Computed values

Formula, Space group, Case, lab value, Theory, Remark, Calculated band gap [eV]
HfZr2TiO8, "C222, No. 21", "C222 ordering, 50% unlike pairs", -, DFT (PBEsol), -, 2.97
AlNbO4, P-4m2, -, -, PW91, -, 2.20
Ag3PS4, Pmn21, -, "band gap = 2.43 eV (powder, diffuse reflectance)", DFT (PBEsol), -, 0.98
ordered Ta0.5Nb0.5B, "Pm, No. 6", -, -, DFT (PBEsol), -, 0.00
ordered PbS0.5Se0.5, "R-3m, No. 166", -, "PbS0.5Se0.5 (alloy, Fm-3m): band gap = 0.33 eV (300 K)", rev-vdW-DF2, -, 0.39
Gd2O2Te, I4/mmm, -, -, PBE0, -, 2.44
BaMn2Sb2, "I4/mmm, No. 139", -, "band gap = 0.41 eV (tetragonal ThCr2Si2-type, four-probe electrical resistivity)", WC, not the ground state, 0.00
SnSiO3, "Pm-3m, No. 221", -, -, PBE0@PBE, -, 2.62
OsAl2, I4/mmm, "+1.6% biaxial strain in the (001) plane, other dimensions held", -, GW (G₀W₀@PBE), -, 0.71
half-Heusler ScAuSn, -, -, -, HSE06 hybrid DFT, -, 0.29
ZrHfSiO6, "P2221, No. 17", "P2221 ordering, 100% unlike pairs", -, HSE06 hybrid DFT, -, 6.27
MnRuO3, "R3c, No. 161", (0001) plane strained biaxially by +2%, -, DFT (PBE), -, 0.00